According to GGA-PBEsol, LaAgPb2 intermetallic (space group P4/nmm, no. 129) has a bulk modulus B of 59 GPa. According to GGA-PBEsol, antiperovskite MgCNi3 has a bulk modulus B of 193 GPa. Measurements on it find a bulk modulus of 156.9 GPa (powder, synchrotron XRD in a diamond anvil cell to 32 GPa). At the GGA-PBEsol level, ordered Sc0.5In0.5N (space group P-4m2, no. 115) shows a bulk modulus B of 141 GPa. According to PET-OMAD-S (machine-learned potential), WAl5 (space group P6322) has a bulk modulus B of 141 GPa. According to GGA-PBEsol, rock-salt TiC (space group Fm-3m) has a bulk modulus B of 267 GPa. Measurements on it find a bulk modulus of 240.1 GPa. According to r²SCAN, the zirconium tantalum niobium nitride ZrTaNb2N4 (space group P-6m2, no. 187) has a bulk modulus B of 317 GPa. At the GGA-PBEsol level, ordered K0.5Li0.5I (space group P4/mmm, no. 123) shows a bulk modulus B of 15 GPa. At the PET-OMAD-S (machine-learned potential) level, LuPd2Sn (space group Fm-3m) shows a bulk modulus B of 120 GPa.